First-principles data

Cr3Si-type PtMo$_{3}$ was studied in DFT-LDA, where its average DOS within approximately ±0.2 eV of the Fermi level equals 1.014 states/eV per atom.

Within MACE-MPA-0 (machine-learned potential), trigonal NbTi$_{5}$C$_{3}$N$_{3}$ (#156) (uniaxial strain ε = -1% along [1$\bar{1}$00]) is found to have a volume per atom of 10.0 Å³/atom.

Within HSE06 hybrid DFT, trigonal ZnMgPI (#156) is found to have a calculated smallest valence-to-conduction band gap at the same k-point of 1.731 eV.

monoclinic AlIn$_{6}$P$_{2}$As$_{5}$ (#8) was studied in DFT-LDA (remark: doubtful: it includes the strain energy of another functional's geometry), where its heat of formation equals -0.24 eV/atom.

Within SCAN, rhombohedral ordered In$_{0.6}$Ga$_{0.4}$As$_{0.2}$Sb$_{0.8}$ (#160) (under biaxial strain of -2.4% in the (0001) plane) (remark: doubtful) is found to have an average DOS within approximately ±0.2 eV of the Fermi level of 0.069 states/eV per atom.

wurtzite MgO (#186) (+3.38% shear deformation between [1$\bar{1}$00] and [11$\bar{2}$0]) was studied in DFT (PBE), where its calculated smallest valence-to-conduction band gap at the same k-point equals 3.514 eV. In the lab, unstrained MgO (magnesia, Fm-3m) shows a band gap of 7.8 eV.

Within PET-OMat-S (machine-learned potential), rhombohedral MnCoLuO$_{4}$ (#160) is found to have an elastic constant C$_{44}$ of 62.98 GPa.

Within PBE+D3(BJ), C (Fd-3m) is found to have a volume per atom of 5.6 Å³/atom. Experiment gives it a volume of 5.67 Å³/atom (diffraction).

Within DFT-LDA, tetragonal CrTiC$_{2}$ (#123) (remark: not the ground state) is found to have a net magnetic moment μ of 0.00 μ_B/atom.

Within HSE06@PBE, orthorhombic ordered Mg$_{0.25}$Zn$_{0.75}$S (#25) (under biaxial strain of +3% in the (001) plane) is found to have a calculated bandgap of 3.13 eV. Experimentally, Mg0.25Zn0.75S (alloy, P63mc) has a band gap of 3.95 eV (film, 300 K, optical transmission).

trigonal ordered W$_{0.5}$Mo$_{0.5}$SeTe (#156) (under biaxial strain of +0.75% in the (0001) plane) was studied in r²SCAN+rVV10, where its volume per atom equals 23.3 Å³/atom.

Within AM05, Mn4InAlB4 (Cmmm) (spins alternating (100) planes) (remark: doubtful: it includes the strain energy of another functional's geometry) is found to have an energy relative to the FM-initialized state of 0.01 meV per Mn atom.

Within DFT-LDA, MoReSe4 (R3m) (on the lattice of MoReS4) is found to have an average DOS within approximately ±0.2 eV of the Fermi level of 0.453 states/eV per atom.

cubic PbCsI$_{3}$ was studied in DFT (PBE), where its heat of formation equals -1.14 eV/atom. Measurements on PbCsI3 (Pnma) find a formation enthalpy of -538.9 kJ/mol (solution calorimetry in DMSO).

Within DFT (PBE), HfO2 (P42/nmc) (at 7.5 GPa) is found to have an a-axis lattice constant of 3.554 Å, a length of lattice vector c of 5.129 Å, a theoretical density of 10.79 g cm⁻³, a mean nearest-neighbour distance of 2.061 Å, a shortest O–neighbor distance in the first coordination shell of 2.061 Å and a d$_{max}$ from O to its first coordination shell of 2.061 Å. Experimentally, HfO2 (phase not stated) at ambient pressure has a density of 10.108 g/cm³ (X-ray diffraction).

Within DFT (PBE), rhombohedral PbGeSSe (#160) is found to have a wavenumber of the lowest-lying optical phonon at the Brillouin zone centre (negative if imaginary) of 41.40 1/cm.